Simulation summary

AgGaAsBr in Cc by WC (remark: doubtful) => DOS within ~0.2 eV of EF 0.008 states/eV per atom
(001) MoPt2-type VNi₂ surface, thickness t = 11.3 Å by WC (remark: doubtful: it includes the strain energy of another functional's geometry) => surface energy σ 3.05 J/m2
PtNiGeSi in Pmc21 by MACE-MPA-0 (machine-learned potential) => modulus of rigidity (Hill average) 59.54 GPa, modulus of elasticity (Hill average) 157.0 GPa
AlBN2 in R3m, (11-20) surface, 4.3 Å film by HSE06@PBE => ionization energy 5.74 eV
(001) CoWP surface in Pnma, thickness t = 6.7 Å by DFT (PBE) => average nearest-neighbour interatomic distance 2.259 Å, film thickness (nucleus to nucleus) 5.552 Å, minimum interatomic distance 2.160 Å
TiMoN in I4₁md by r2SCAN+D3(BJ) => heat of formation -0.96 eV/atom
CdZn₃S₄, (11-20)-oriented slab, ≈8-Å-thick layer with the outermost S substituted by Se, indices in the ordered crystal's lattice basis by HSE06@PBE => calculated lowest direct bandgap 3.242 eV
Al2SeS in R3m, sheet, 1 layer by PBEsol+D3 => heat of formation -0.73 eV/atom
SrCuNiAs2 in I-4m2, Bi substituting for As, 1 in 10 by DFT (PBEsol) => a 4.173 Å, c-axis lattice parameter 10.44 Å, mean dopant-site bond length (CN = 4) 2.672 Å, per-atom volume change ΔV/V0 3.576 %
Ca₃MgSe₄ in Pm-3m by DFT (PBEsol) => K0 54 GPa
WCoB in Pnma by DFT (PBEsol) => a 5.685 Å, b-axis lattice constant 3.229 Å, c-axis lattice parameter 6.563 Å, density ρ 13.98 g/cm³, average nearest-neighbour interatomic distance 2.170 Å, minimum interatomic distance 2.075 Å; vs measured: a = 5.745, b = 3.203, c = 6.652 Å (diffraction, on the paper's own axes), density = 13.69 g/cm³
Ba₃C in P-31m, neutral missing Ba atom (v_Ba), 24 atoms per supercell by DFT (PBE) => DOS within ~0.4 eV of EF 0.895 states/eV per atom
TaMoS₄ in C2/m by PBE+D3(BJ) => heat of formation -1.09 eV/atom
(110) NaLiCl₂ surface in P4/mmm, thickness t = 10.7 Å by r2SCAN meta-GGA (remark: doubtful: it includes the strain energy of another functional's geometry) => surface energy σ 0.17 J/m2
sinoite (disilicon dinitride oxide), (110) slab, thickness t = 9.4 Å by PBE0 => ionization energy 8.01 eV
(11-20) TiHfCN surface in R3m, thickness t = 7.8 Å by DFT (PBEsol) => DOS within ~0.2 eV of EF 0.289 states/eV per atom
GaAl₂N₃ in Cm, neutral missing N atom (v_N) (site 2 of 6), 36-atom cell, μi = μi(pure element) by DFT-LDA (remark: doubtful: it includes the strain energy of another functional's geometry) => defect formation enthalpy ΔHf 7.06 eV
(110) anatase-type zirconium oxide surface in I4₁/amd, thickness t = 5.6 Å by rigid-ion Morse (force field) => surface energy σ 2.64 J/m2; vs measured: ZrO2 (amorphous): mean surface energy = 0.7 J/m² (surface enthalpy, derived from calorimetric data)
(100) ZrVNi₄ surface in C2/m, thickness t = 11.7 Å by DFT (PBEsol) => electron work function 4.82 eV
Mg2ZrTiS6 in R3, neutral Mg vacancy (site 2 of 2), 40-atom cell by DFT (PBEsol) => calculated largest energy gap near the Fermi level 0.971 eV, calculated occupied-unoccupied gap 0.000 eV
HfSSe in P3m1 by PBE+D3(BJ) => a 3.668 Å, c-axis lattice parameter 17.73 Å
WGeSi in Cmcm, (100) surface, 9.3 Å film by MACE-MPA-0 (machine-learned potential) => surface energy σ 1.58 J/m2
(100) CoNiGeSi surface in P2₁, thickness t = 4.6 Å by MACE-MPA-0 (machine-learned potential) => surface energy σ 1.03 J/m2
Ti₃CN₂ in P-3m1 by DFT (PBE) (remark: doubtful: it includes the strain energy of another functional's geometry) => heat of formation -1.45 eV/atom